First-principles data

Ba₃SrTa₂O₉ (barium strontium tantalum oxide) (P3̄m1)
functional: r²SCAN
volume: 15.5 Å³ per atom
experiment: Ba3SrTa2O9 (P63/mmc): volume 16.34 Å³/atom (diffraction)

NbO₂F (Pma2)
functional: r2SCAN+D4
calculated direct gap Eg^dir: 2.63 eV
experiment: NbO2F (alloy, Pm-3m): band gap 3.2 eV

Na₂Ga₂O(BO₃)₂ (P312)
functional: r²SCAN
volume: 12.3 Å³ per atom

TiTaWO₆ (titanium tantalum tungsten oxide) (P1)
functional: r2SCAN+U
net spin moment: 0.00 Bohr magnetons per atom

ordered RbI₀.₇₅Br₀.₂₅ (R3̄m)
functional: HSE
calculated energy gap: 4.71 eV

K₂Si₂O₅ (Cccm)
functional: r²SCAN
net spin moment: 0.00 Bohr magnetons per atom

TiWFe₂B₂ (titanium tungsten iron boride) (P6̄2m)
functional: r²SCAN
volume: 10.3 Å³ per atom

PbIn₂S₄ (lead indium sulfide) (Pnma)
functional: r2SCAN+rVV10
ΔEf: -0.77 eV/atom

Ni₂ZnAl₂ intermetallic (P3̄m1)
functional: r²SCAN
volume: 13.5 Å³ per atom

TlAg₃Te₂ (thallium silver telluride) (Pmmn)
functional: GGA-PBE
ΔEf: -0.14 eV/atom

Y₃Ni₂PtAl₃ intermetallic (P6̄2m)
functional: r²SCAN
volume: 18.7 Å³ per atom

PdSe₂I₆ (P1̄)
functional: r2SCAN+rVV10
E_latt: 208.2 kJ/mol

LiNi₂RhO₄ (lithium nickel rhodium oxide) (Cmmm)
functional: r2SCAN+U
maximum altermagnetic spin splitting: 0.46 eV
average altermagnetic (AM) splitting of opposite-spin bands: 0.035 eV
E(lowest non-altermagnetic order) − E(lowest altermagnetic order): 1.0 meV per magnetic atom

Ba₂Ag₂BiSb (barium silver bismuth antimonide) (P6̄m2)
functional: HSE
calculated direct gap Eg^dir: 0.35 eV
D_calc: 6.94 g/cm³
decomposition energy (negative if stable): 4 meV per atom

Gd₃SnB (gadolinium tin boride) (Pm3̄m)
functional: r²SCAN
bulk modulus B: 63 GPa

Sr₂CoSbO₆ (P1̄)
functional: r2SCAN+rVV10
D_calc: 6.12 g/cm³
decomposition energy (negative if stable): 19 meV per atom
E_coh: 5.18 eV/atom